DFT (PBE) predicts that the (100) surface of Ga2AlSb3 in Imm2 (8.8 Å film) has a mean nearest-neighbour distance of 2.681 angstrom, a height difference between the highest and lowest nuclei in the film of 7.226 angstrom and a shortest interatomic distance d_min of 2.668 angstrom. DFT (r2SCAN) predicts that neutral C_i in V2H in I41/amd (24-atom simulation cell, V-rich chemical potentials) has a ΔE_f of -0.74 eV. DFT (PBE) gives a (001) slab of W2MoSi6 in C222 (t_film = 13.2 Å) (remark: doubtful: it includes the strain energy of another functional's geometry) a specific surface energy of 1.98 J/m². DFT (PBE) predicts that a (11-20) slab of rhombohedral Sb (t_film = 4.4 Å) has a DOS within ~0.2 eV of E_F of 0.305 states/eV per atom. DFT (PBEsol) gives a (11-20) slab of CaAl2Si2 in P-3m1 (t_film = 8.3 Å) a conduction band minimum below the vacuum level of 3.57 eV. DFT (r2SCAN) gives Tl2InGaSe4 in I-42m an energy relative to the composition-weighted average of TlInSe2 and TlGaSe2 in their I4/mcm forms of 1.047 meV atom⁻¹. DFT (PBEsol) gives NaLiCdSiO4 in Pmm2 a cell volume per atom of 10.9 Å³ per atom. optB88-vdW predicts that BaPbS2O6 in P21/m has a calculated energy gap of 3.70 eV. revPBE+D3(BJ) predicts that neutral V_C (site 3 of 3) in 6H-SiC in P63mc (48-atom simulation cell, C-rich chemical potentials) (remark: doubtful: it includes the strain energy of another functional's geometry) has a ΔE_f of 4.37 eV. In the lab, SnF4 (I4/mmm) shows a = 4.048, c = 7.93 Å (SnF4 type). r2SCAN+D3(BJ) predicts that SnF4 in I4/mmm has a unit-cell parameter a of 4.069 angstrom. rev-vdW-DF2 gives a two-dimensional (2D) nanosheet of MoReS4 in Pm (number of layers: 1) a DOS within ~0.2 eV of E_F of 0.518 states/eV per atom. As measured, undoped Sn3SSe5 (alloy, P-3m1) has an optical gap of 1.41 eV (300 K, piezoreflectance). rev-vdW-DF2 predicts that neutral V_Sn in Sn3SSe5 in P31m (27-site supercell) (remark: doubtful: the cell, or its vacuum, may be too small for this result) has a calculated largest eigenvalue gap in the neighborhood of the Fermi level of 0.221 eV and a calculated highest occupied to lowest unoccupied eigenvalue gap of 0.221 eV. DFT (PBEsol) gives As substituting for Se in RbCeOSe in Pmm2 (under +1.2% of biaxial strain in the (001) plane (on the ordered crystal's own axes), 25% As) a unit-cell parameter a of 4.001 angstrom, a b of 5.483 angstrom, a lattice parameter c of 5.612 angstrom, a ⟨d_NN⟩ (dopant site, 2-fold coordination) of 2.834 angstrom and a relative variation of the volume per atom of 0.448 %. DFT (PBE) gives Ti_Ta in ScTaMo4 in F-43m (substituted fraction x = 1/4) a DOS within ~0.4 eV of E_F of 0.636 states/eV per atom. In experiments on SnS (Pnma), the ionisation energy is 4.71 eV (single crystal, 300 K, XPS). DFT-LDA predicts that a (010) slab of SnS in Pnma (t_film = 6.0 Å) has an ionisation energy of 5.18 eV. PBE0@PBE gives InNbO4 in P2/c a calculated energy gap of 5.66 eV. DFT (PBEsol) predicts that Ge3SSeTe in P3m1 has a unit-cell parameter a of 3.964 angstrom, a lattice parameter c of 9.644 angstrom, a calculated density of 5.778 g cm⁻³, a mean nearest-neighbour distance of 2.764 angstrom and a shortest interatomic distance d_min of 2.701 angstrom. DFT (PBEsol) gives a (001) slab of TiSiGe in P2/c (t_film = 9.0 Å) a DOS within ~0.2 eV of E_F of 0.570 states/eV per atom. DFT (PBEsol) predicts that Sn substituting for Al (next to 4 Ag, 1 Cu and 1 Ni) in NiAg2Cu2Al5 in Cm (1 in 15) has a DOS within ~0.4 eV of E_F of 0.249 states/eV per atom. DFT (r2SCAN) gives InGaAl2N4 in P-42m a unit-cell parameter a of 4.557 angstrom and a lattice parameter c of 4.558 angstrom. DFT (PBEsol) gives Cd substituting for Mg (next to 8 Mg) in CaMg3 in Fm-3m (1 in 24) a DOS within ~0.4 eV of E_F of 0.517 states/eV per atom. DFT (r2SCAN) gives Hf2Ti4C3N3 in Cm a formation energy from the elements of -1.52 eV atom⁻¹. Measurements on ZnTe (cubic, F-43m) find an electron affinity of 3.53 eV (298 K). DFT (r2SCAN) gives a (110) slab of ZnTe (t_film = 13.1 Å) a conduction band minimum below the vacuum level of 3.26 eV. DFT (r2SCAN) gives a neutral Hf vacancy in HfZrN in Pmn21 (24-atom cell) a DOS within ~0.4 eV of E_F of 0.515 states/eV per atom.